formula  symmetry  case  measured  functional  remark  result
MnTe  F-43m  -  MnTe (P63/mmc): ordered moment = 4.35 μB (single crystal, for Mn, single-crystal neutron diffraction at 90 K)  DFT-LDA  -  density of states within about 0.2 eV of the Fermi level 0.727 states/eV per atom; mean Fermi velocity 1.661 10⁵ m/s; spin polarisation near the Fermi level -62.70 %; largest spin moment on one atom 4.378 μB
Ti3Fe2Zn  P4/mmm  at p = 5 GPa  -  r2SCAN meta-GGA  without LO-TO splitting  highest zone-center phonon frequency 368 cm⁻¹
MgCd2ZnTe4  R3m  -  -  DFT-LDA  -  hole mass (harmonic mean over directions) 0.190 m_e
GeSi3  P-4m2  at p = 2 GPa  -  WC  -  calculated band gap 0.22 eV
K5AuI4  C2/m  -  -  DFT (PBEsol)  -  bulk modulus 12 GPa
InAu2Al  P4/mmm  -  -  HSE06 hybrid DFT  -  volume 18.7 Å³ per atom
Mg2AgInS4  Cm  -  -  r2SCAN meta-GGA  doubtful  hole mass (harmonic mean over directions) 0.941 m_e
ZnScS2  R-3m  -  -  HSE06 hybrid DFT  -  elastic Debye temperature 413.6 K
CaLaPt2As2  P-3m1  -  -  DFT (PBEsol)  without LO-TO splitting  highest zone-center phonon frequency 224 cm⁻¹
Mg3Zn3SiO8  C2/m  -  -  DFT (PBEsol)  -  elastic Debye temperature 652.0 K
W8AlC3  P422  -  -  DFT (PBEsol)  -  density of states within about 0.4 eV of the Fermi level 0.509 states/eV per atom; shear modulus (Hill average) 103.7 GPa; Young's modulus (Hill average) 280.5 GPa; highest zone-centre vibration of the computed cell 662.2 cm⁻¹; Poisson's ratio (Hill average) 0.352; longitudinal speed of sound in a polycrystal 5.185 km/s
β-tungsten  -  -  -  GFN1-xTB (tight binding)  -  lowest optical phonon at the zone centre (negative if imaginary) 45.01 cm⁻¹
ZrAu2In  Pmmm  in the ZrIr2In lattice  -  DFT (PBEsol)  -  density of states within about 0.2 eV of the Fermi level 0.541 states/eV per atom; mean Fermi velocity 5.568 10⁵ m/s; Drude plasma energy (mean over directions) 5.951 eV; resistivity times mean free path, ρλ (mean over directions) 9.413 10⁻¹⁶ Ω m²
Be4CdTe5  I-4m2  +0.8% [001] uniaxial strain  -  HSE06 hybrid DFT  without LO-TO splitting  highest zone-center phonon frequency 522 cm⁻¹
Bi2S3 (bismuth sulfide)  C2/c  -  -  rVV10  -  mean distance from the Bi site to its 3 nearest neighbours 2.833 Å
TiSi3C4  P3m1  +0.8% [0001] uniaxial strain  -  PET-OMAD-S (machine-learned potential)  -  volume 11.1 Å³ per atom
Zr2Hf3Ir  R-3m  -  -  r2SCAN meta-GGA  -  volume 21.3 Å³ per atom
Ti3ReNi2  P4/mmm  +3% [100] uniaxial strain  -  MACE-MPA-0 (machine-learned potential)  -  volume 14.3 Å³ per atom
YSc3Al4Si4  Cm  -  -  r2SCAN meta-GGA  -  formation energy -0.63 eV per atom
YNiB2  Amm2  uniaxially strained by +2.25% along [100], zero transverse strain  -  DFT (PBEsol)  -  lowest optical phonon at the zone centre (negative if imaginary) 140.3 cm⁻¹
Cs2K2BeAs2  R-3m  -  -  TM  -  formation energy -0.40 eV per atom
Li2SiSeS2  Cc  -  -  SevenNet-l3i5 (machine-learned potential)  -  formation energy -1.00 eV per atom
Zn3CdO4  P-43m  -  -  r2SCAN meta-GGA  -  volume 12.9 Å³ per atom
SnPbSeTe  C2  -  -  HSE06 hybrid DFT  -  energy of mixing from Pb2SeTe and Sn2SeTe in the Pmm2 structure 0.693 meV/atom